DFT results

Within PBE, monoclinic ordered Si0.25Ge0.75 (space group C2/m, #12) is found to have a volume of 23.0 Å³/atom. CdSb (space group Pbca) (-1.5% biaxial strain in the (001) plane) was studied in PBE+D3, where its energy relative to the unstrained cell equals 3.193 meV/atom and its mean in-plane stress, positive in tension equals -1.185 GPa. Within MEAM (force field), rhombohedral CoFe2Ni2 (space group R-3m, #166) (under biaxial strain of -1.5% in the (0001) plane) is found to have an energy relative to the unstrained cell of 5.899 meV/atom and a mean in-plane stress, positive in tension of -5.738 GPa. Within LDA, trigonal HfSSe (space group P3m1, #156) is found to have a volume of 21.6 Å³/atom. Within PET-OMat-S+D3(BJ) (machine-learned potential), a two-dimensional structure of PtSSe is found to have an energy of formation of -0.27 eV/atom. Within PBEsol, orthorhombic Ga4La2NiPd (space group Amm2, #38) (-1% uniaxial deformation along [010]) is found to have a theoretical band gap of 0.00 eV. In5GaSbBi5 (space group Pmm2) (+1% uniaxial strain along [010]) was studied in PBE+D3(BJ), where its density of states within about 0.4 eV of the Fermi level equals 0.367 states/eV per atom, its energy relative to the unstrained cell equals 0.353 meV/atom and its uniaxial stress, positive in tension equals 0.464 GPa. Within PBE, hexagonal Os2Zr (space group P6_3/mmc, #194) is found to have a density of states within about 0.4 eV of the Fermi level of 0.921 states/eV per atom. Within PBEsol, tetragonal AlO8Si2Ta (space group I-4m2, #119) (using the ScSi2TaO8 cell parameters) is found to have a hole mass (harmonic mean over directions) of 2.198 m_e. 1T-Se2Sn (under biaxial strain of -1% in the (0001) plane) was studied in PBE+D3(BJ), where its lattice constant a equals 3.803 Å, its lattice constant c equals 6.074 Å, its density equals 6.038 g/cm³, its mean distance to the nearest neighbour equals 2.721 Å, its shortest distance from Sn to its first shell of neighbours equals 2.721 Å and its longest distance from Sn to its first shell of neighbours equals 2.721 Å. As measured, unstrained Se2Sn (P-3m1) has a = 3.81, c = 6.14 Å (single crystal). As measured, unstrained Se2Sn (trigonal, P-3m1) has a density of 6.01 g/cm³. Within PBEsol, willemite-II Si3N4 (space group I-43d) (remark: without LO-TO splitting) is found to have a top optical phonon of 923 cm-1. Measurements on Si3N4 (P63/m) find a highest zone-centre phonon of 1047 cm⁻¹ (Raman). rhombohedral Ga2S4Zn (space group R-3m, #166) was studied in rev-vdW-DF2, where its energy of formation equals -0.76 eV/atom. Within PBE+D3(BJ), rhombohedral BiInSe2Te (space group R3m, #160) is found to have a density of 7.095 g/cm³, a mean distance to the nearest neighbour of 2.883 Å, a lattice constant a of 4.170 Å, a lattice constant c of 28.41 Å and a mean distance from the In site to its 6 nearest neighbours of 2.912 Å. tetragonal BaMnSb2 (space group I4/mmm, #139) (-0.75% uniaxial deformation along [110]) was studied in r2SCAN, where its largest spin moment on one atom equals 4.150 μB, its energy relative to the unstrained cell equals 0.307 meV/atom and its uniaxial stress, positive in tension equals -0.442 GPa. In experiments on BaMnSb2 (I4/mmm), the ordered moment is 3.95 μB (for Mn, at 4 K, by neutron diffraction, on a single crystal). Within SevenNet-l3i5 (machine-learned potential), NaLiTa2O6 (space group R3) (remark: without LO-TO splitting) is found to have a top optical phonon of 759 cm-1. Within LDA (VWN), hexagonal K3Sb is found to have a theoretical smallest direct gap of 0.370 eV. In experiments on it, the band gap is 1.1 eV (hexagonal, n-type photocathode). Within r2SCAN, trigonal ordered GaP0.5As0.5 (space group P3m1, #156) (using the In2PAs cell parameters) is found to have a mean distance to the nearest neighbour of 2.569 Å and a mean distance from the Ga site to its 4 nearest neighbours of 2.601 Å. Within PBEsol, orthorhombic O6SnSrTi2 (space group Amm2, #38) (remark: without LO-TO splitting) is found to have a top optical phonon of 722 cm-1. Within PET-MAD-S 1.6 (machine-learned potential), orthorhombic ordered Mg0.375Zn0.625Te (space group Pmm2, #25) (ordered, space group Pmm2, 25% unlike pairs) is found to have an energy relative to the Pmm2 order with 54% unlike pairs of -2.511 meV/atom. rhombohedral KNbSe3 (space group R3m, #160) (P = 1.5 GPa) was studied in r2SCAN, where its lattice constant a equals 7.162 Å, its lattice constant c equals 9.025 Å, its density equals 4.583 g/cm³, its mean distance to the nearest neighbour equals 2.620 Å, its shortest distance from Nb to its first shell of neighbours equals 2.380 Å and its longest distance from Nb to its first shell of neighbours equals 2.380 Å. trigonal Bi4Cr3Ni (space group P-3m1, #164) (using the Cr3NiSb4 cell parameters) was studied in LAK, where its net moment equals 1.32 μB/atom. tetragonal CuLaOS (space group P4/nmm, #129) was studied in WC, where its theoretical smallest direct gap equals 1.548 eV. When CuLaOS (P4/nmm) is measured, the band gap is 3.14 eV (tetragonal, direct). tetragonal CrNbO4 (space group I-4m2, #119) (under biaxial strain of +0.5% in the (110) plane) was studied in SevenNet-l3i5 (machine-learned potential), where its energy relative to the unstrained cell equals 0.306 meV/atom and its mean in-plane stress, positive in tension equals 0.797 GPa. orthorhombic ordered AlTa0.5Nb0.5O4 (space group Pnc2, #30) (under biaxial strain of -0.75% in the (100) plane) was studied in r2SCAN, where its longest distance from Al to its first shell of neighbours equals 1.912 Å and its strain normal to the (100) plane equals 0.637 %. Within r2SCAN, CoNiSi4 (space group P4/mmm) is found to have a volume of 12.6 Å³/atom. Within PBEsol, hexagonal diamond Sn (space group P63/mmc) is found to have a volume of 34.8 Å³/atom. Experimentally, Sn (I41/amd) has a volume of 27.06 Å³/atom (298 K, diffraction). Within MACE-MPA-0 (machine-learned potential), vacancy-ordered double perovskite Cl6Rb2Sn (-3% uniaxial deformation along [110]) is found to have a volume of 31.1 Å³/atom. When unstrained Cl6Rb2Sn (Fm-3m) is measured, the volume is 28.94 Å³/atom (diffraction). Within MACE-MPA-0+D3(BJ) (machine-learned potential), orthorhombic Al2As5B2Ga (space group Imm2, #44) is found to have an elastic Debye temperature of 365.6 K. Within PBEsol, TiVGe4 (space group F222) (+1% uniaxial strain along [010]) is found to have a volume of 15.0 Å³/atom. Within PW91, NbNi9Ga2 (space group P4/mmm) (+2% biaxial strain in the (001) plane, other dimensions held) is found to have a theoretical band gap of 0.00 eV. NaLaHfPbO6 (space group F-43m) was studied in SevenNet-0 (machine-learned potential), where its lowest optical phonon at the zone centre (negative if imaginary) equals -245.0 cm⁻¹. Within r2SCAN+D3(BJ), In4SeS3 (space group P-3m1) (P-3m1 order with 17% unlike pairs) is found to have a hole mass (harmonic mean over directions) of 0.323 m_e and an energy relative to the P3m1 order of 0.022 meV/atom.